DFT results

Crystal & Space group & Method & Result & experimental value \\
\hline
La2Y4Sb3N2 & I4/mmm & r²SCAN+rVV10 & average interband dielectric loss factor ε″ over the 800–2500 nm band 12 & - \\
Co$_2$HfY & P4/mmm & r2SCAN & volume per atom 17 Å³ per atom & - \\
Li4ErTm3Te8 & R-3m & r²SCAN+rVV10 & electron effective mass m* 0.40 m0 & - \\
GaAgS$_2$ & Pmn2$_1$ & r2SCAN & VBM-referenced center of mass of the occupied S 3p partial DOS -4.07 eV & - \\
Sc$_2$VO$_8$As & I$\bar{4}$m2 & r2SCAN & electron effective mass for density of states calculations 1.9 m0; effective density of states for electrons at T = 300 K 6.6e+19 per cm³; energy separation to the next conduction band 0.29 eV; effective mass of a hole (m*$_h$) 3.6 m0; m$_{dh}$* 4.4 m0; effective density of states in the valence band at 300 K 2.3e+20 per cm³ & - \\
C22H44N2O4 & P-1 & r²SCAN+rVV10 & mean C Bader volume 7.8 Å3; mean H Bader volume 6.4 Å3; mean O Bader volume 15.8 Å3; mean N Bader volume 13.5 Å3 & - \\
Rb2PuSe3 & C2/m & r²SCAN+rVV10 shifted to the HSE06 gap & principal refractive index at 589 nm (8° from a) 1.96; n (λ = 589 nm, E nearly ⊥ ab) 2.36; refractive index along the b axis at 589 nm 2.58 & - \\
YPo & Fm-3m & r²SCAN+rVV10 & volume per atom 31 Å³ per atom & volume 30.53 Å³/atom (diffraction) \\
TiMn6Sn6 & P6/mmm & r2SCAN & zz component of the Ti electric-field-gradient tensor in its principal axis system 0.05 ×10²¹ V/m²; Ti-site field-gradient asymmetry parameter 0.00; Ti quadrupolar coupling constant C$_Q$ (absolute value) 0.288 MHz; maximum titanium nuclear quadrupole resonance (NQR) frequency 0.062 MHz; zz component of the Mn electric-field-gradient tensor in its principal axis system -3.96 ×10²¹ V/m²; Mn-site field-gradient asymmetry parameter 0.36 & - \\
Y4SnBi3 & Pm-3m & r²SCAN+rVV10 & absorption cross section per unit volume of a small sphere in water from 400 to 700 nm 13 μm²/μm³; absorption cross section per unit volume of a small sphere in water from 700 to 1350 nm 9.1 μm²/μm³ & - \\
Hf$_2$YLiN$_4$ & Cmcm & r²SCAN shifted to the HSE06 gap & RI (long-wavelength limit) 2.81; high-frequency dielectric constant 7.90; refractive index at 589 nm 3.16; long-wavelength refractive-index anisotropy 0.246; birefringence at 589 nm 0.567; lowest photon energy with direct absorption coefficient α$_{dir}$ ≥ 1 μm⁻¹ 1.90 eV & - \\
BiPdMg & F$\bar{4}$3m & r2SCAN & formation enthalpy -0.5 eV/atom & - \\